Benchmark for T′-Pr2CuO4

Bulk modulus. Calculations give 150 GPa with r²SCAN+U+rVV10, 145 GPa with r²SCAN+U and 146 GPa with DFT-r2SCAN. Measurements give 165 GPa (powder, 30 K, X-ray diffraction under pressure) and 160 GPa (powder, 300 K, X-ray diffraction under pressure).

Debye temperature. Calculations give 427 K with DFT-r2SCAN. Measurements give 361 K (single crystal, calorimetric, small-mass calorimetry).

Lattice constant a. Calculations give 3.97 Å with DFT-PBE. In the lab it is 3.96 Å (298 K, X-ray powder diffraction), 3.962 Å (293 K, neutron powder diffraction) and 3.961 Å (298 K, powder XRD).

Volume. Calculations give 14.06 Å³/atom with r²SCAN+U, 14.22 Å³/atom with PET-OMat-S (machine-learned potential), 14.03 Å³/atom with DFT-r2SCAN, 14.25 Å³/atom with MACE-MPA-0 (machine-learned potential), 13.42 Å³/atom with DFT-PBE and 13.91 Å³/atom with r²SCAN+U+rVV10. Experiment gives 13.69 Å³/atom (diffraction).

Lattice constant c. Calculations give 11.92 Å with DFT-PBE. Measurements give 12.22 Å (298 K, powder XRD), 12.236 Å (293 K, neutron powder diffraction), 12.214 Å (diffraction) and 12.236 Å (298 K, X-ray powder diffraction).

Highest zone-center phonon (calculated without LO-TO splitting). Calculations give 507 cm⁻¹ with DFT-r2SCAN. Measurements give 505 cm⁻¹ (T' structure, body-centred tetragonal, 300 K, infrared reflectance).